DFT results

## HfCdO3 in R-3, rhombohedral, temperature: 300
r2SCAN meta-GGA results
lattice thermal conductivity along c at 300 K by the Boltzmann equation in r2SCAN: 5.81 W/(m K)

## Zr4CaN5 in I4/m, tetragonal
r2SCAN meta-GGA results
shear modulus: 162 GPa
Young's modulus: 395 GPa

## W3BaO10 in P2_1/c, monoclinic
r2SCANh results
calculated least direct gap: 4.12 eV
calculated band gap with spin-orbit coupling: 4.07 eV
density: 7.20 g/cm³
energy above competing phases: 14 meV/atom

## LaRuSi2 in P21/m
r2SCAN meta-GGA results
volume: 19.1 Å³ per atom

## GaCoMn in I4mm, tetragonal, non-spin-polarized
r2SCAN meta-GGA results
volume: 11.3 Å³ per atom

## SnEuLi in Pnma, orthorhombic
r2SCAN meta-GGA results
magnetic moment: 0.00 μB per atom

## Sn3Rh2 in P6_3/mmc, hexagonal
r2SCAN meta-GGA results
calculated band gap: 0.00 eV

## SnGa2MgAs4 in I-42m, tetragonal
HSEsol results
magnetic moment: 0.00 μB per atom

## In2CoLa5 in Pbam, orthorhombic
r2SCAN meta-GGA results
magnetic moment: 0.00 μB per atom

## Ti2Tb2O5S2 in I4/mmm, tetragonal
r2SCAN+rVV10 results
formation energy: -3.26 eV per atom

## ZnZr3N in Cmcm, orthorhombic
r2SCAN+rVV10 results
density: 6.91 g/cm³
energy above competing phases: -54 meV/atom
cohesive energy: 5.93 eV/atom
states at Fermi level: 0.67 per eV per atom

## RhPtTe3 in R-3m, rhombohedral
r2SCAN+rVV10 results
density: 9.60 g/cm³
energy above competing phases: 30 meV/atom
cohesive energy: 4.30 eV/atom
states at Fermi level: 0.51 per eV per atom

## Ca3Pd4Ge4 in Immm
r2SCAN meta-GGA results
shear modulus: 30 GPa
Young's modulus: 82 GPa

## Sn2Sr5P6 in Pbam, orthorhombic
evGW0 from r2SCAN results
least direct gap by evGW0: 1.38 eV

## CuHfSiAs in P4/nmm, tetragonal, gap: HSE06
Meep, on r2SCAN results
mask's difference in best focus between two pitches: 6.7 nm
contrast of the mask's dense lines: 93.5 %

## CuGa2Se4O12 in P2_1/c, monoclinic
r2SCAN+U+rVV10 results
share of the heat-carrying phonons' scattering that is by four-phonon collisions at 300 K by the Boltzmann equation in r2SCAN+U: 9.0 %
free path beyond which half of the heat is carried at 300 K by the Boltzmann equation in r2SCAN+U: 20.1 nm

## Tl2TeI6 in P2_1/c, monoclinic
r2SCAN+rVV10 results
bulk modulus: 16 GPa

## Ga4SiSb2Te in I-42m, (102) surface
r2SCAN+rVV10 results
surface energy: 0.76 J/m²

## SrNi2P2O8 in P-1, triclinic
r2SCAN+U results
bulk modulus: 90 GPa

## GaPr3Te2 in C2/m, monoclinic, temperature: 300, mass of: Ga, mass: 200.0
Boltzmann equation in r2SCAN+rVV10, with Ga's mass set to 200 results
remark: without scattering by electrons; metallic, and in good metals electrons carry most of the heat; the lattice part leaves out scattering by electrons, so may be too high
mean lattice thermal conductivity at 300 K by the Boltzmann equation in r2SCAN, with one element's mass changed: 8.98 W/(m K)
lattice thermal conductivity in its best direction at 300 K by the Boltzmann equation in r2SCAN, with one element's mass changed: 10.47 W/(m K)
lattice thermal conductivity in its worst direction at 300 K by the Boltzmann equation in r2SCAN, with one element's mass changed: 7.77 W/(m K)
ratio of the best direction's lattice thermal conductivity to the worst's at 300 K by the Boltzmann equation in r2SCAN, with one element's mass changed: 1.35
mean lattice thermal conductivity with one isotope of each element at 300 K by the Boltzmann equation in r2SCAN, with one element's mass changed: 9.24 W/(m K)
lattice thermal conductivity along a at 300 K by the Boltzmann equation in r2SCAN, with one element's mass changed: 10.03 W/(m K)

## Al2Cu3La in Cmmm, orthorhombic, (110) surface plane
r2SCAN meta-GGA results
surface energy: 1.31 J/m²

## Sn3Fe in Cmce, orthorhombic
r2SCAN meta-GGA results
shear modulus: 34 GPa
Young's modulus: 86 GPa

## FeY6Si2S14 in P3, trigonal
HSE06 hybrid DFT results
calculated least direct gap: 2.66 eV

## MgAl2S4 in P-3m1
HSE06 hybrid DFT results
calculated least direct gap: 3.18 eV
measured: MgAl2S4 (Pnma): band gap 4.33 eV (single crystal, 13 K, optical absorption)